Ti2HfSiO8 (Cmm2), (0 1 0) surface, 9.7 Å film; DFT (r2SCAN); conduction band minimum below the vacuum level: 5.77 eV
CaSr3F8 (I4/mmm); N12; calculated maximum gap around the Fermi energy: 7.385 eV; calculated energy separation between the highest filled and lowest empty states: 7.385 eV
PdAu4Al (Amm2), (010) surface, 4.0 Å film; EAM (force field); surface energy per unit area: 1.12 J m-2
Ta5TiGe3 (R3); MS1; average DOS within approximately ±0.4 eV of the Fermi level: 0.502 states/eV per atom
Ga3Cs2 (Fmmm), neutral gallium vacancy (VGa) (4-fold site), 30-atom cell, Cs-rich; DFT (r2SCAN); ΔEf: 1.09 eV
Zn3HgTe4 (Pm), neutral zinc vacancy (VZn) (site 2 of 3), 32-atom cell, from the pure elements; DFT (LDA) (remark: doubtful: it includes the strain energy of another functional's geometry); ΔEf: 2.23 eV
Ti5O (C2/c), neutral nitrogen interstitial (N_i), 36-atom cell; DFT-PBEsol; average DOS within approximately ±0.4 eV of the Fermi level: 0.824 states/eV per atom
BaZn2GeSi (I4mm), La substituting for Ba, 1 in 5; WC (remark: doubtful: it includes the strain energy of another functional's geometry); substitution energy E_sub: -0.03 eV
V3SiC (Pnma), neutral C vacancy, 40-atom cell, from the pure elements; PET-OMat-S (machine-learned potential); ΔEf: 1.76 eV
In3Mg5Sr2 (C222), barium on the strontium site (BaSr), 1 in 6; DFT-PBEsol; substitution energy E_sub: -0.13 eV
SnLa, (001)-oriented film, about 13 Å thick; vdW-DF3-opt1; calculated band-gap energy: 0.00 eV
UNa4O5 (I4/m); N12; calculated Eg^dir: 2.082 eV
Fe4Sc2SiGeC2 (Amm2); DFT (r2SCAN); average DOS within approximately ±0.4 eV of the Fermi level: 0.803 states/eV per atom; G_VRH: 84.03 GPa; polycrystalline Young's modulus (Hill): 220.3 GPa; ΔE_mix vs. Cmcm ScFe2SiC and Cmcm ScFe2GeC: 26.92 meV/atom; νH: 0.311; polycrystalline P-wave velocity: 7.182 km s⁻¹
ZrRb2Cl2I4 (C2/m), (0 0 1) surface, 19.2 Å film; DFT (LDA); calculated band-gap energy: 1.86 eV
Sn2CuAu (P-3m1); DFT-PBEsol (remark: without LO-TO splitting); ω_max(Γ): 240 1/cm
Eu2PBr (R-3m), (10-10) surface, 4.9 Å film; hybrid DFT (HSE06); net spin moment: 3.50 μB/atom
Mo3Nb2Ti (P4/mmm); HSE03; calculated band-gap energy: 0.00 eV
PtMo4Ta5 (P4/mmm), (1 1 0) surface, 4.6 Å film; r2SCAN+SOC; average DOS within approximately ±0.2 eV of the Fermi level: 1.003 states/eV per atom
triclinic TaBiO4, antimony on the bismuth site (SbBi) (site 2 of 2), 1 in 4; DFT-PBEsol; calculated maximum gap around the Fermi energy: 2.759 eV; calculated energy separation between the highest filled and lowest empty states: 2.759 eV; vs experiment: undoped TaBiO4 (P-1): band gap 2.77 eV (powder, UV-visible diffuse reflectance)
RhCu3Ga3 (P63/m), (0001) surface, 8.2 Å film; hybrid DFT (HSE06); calculated band-gap energy: 0.00 eV
Ru2Cr (Pnma), (1 0 0) surface, 5.1 Å film; DFT (r2SCAN); workfunction: 4.63 eV
Sr6GeN2 (C2/m), (0 1 0) surface, 10.5 Å film; HSEsol; calculated band-gap energy: 0.00 eV
TiHfSc14 (Amm2), neutral carbon interstitial (C_i), 32-atom cell, from the pure elements; DFT (r2SCAN); ΔEf: -1.55 eV
In2Sc6N (Fm-3m), neutral indium vacancy (VIn), 36-atom cell; DFT (r2SCAN); average DOS within approximately ±0.4 eV of the Fermi level: 0.938 states/eV per atom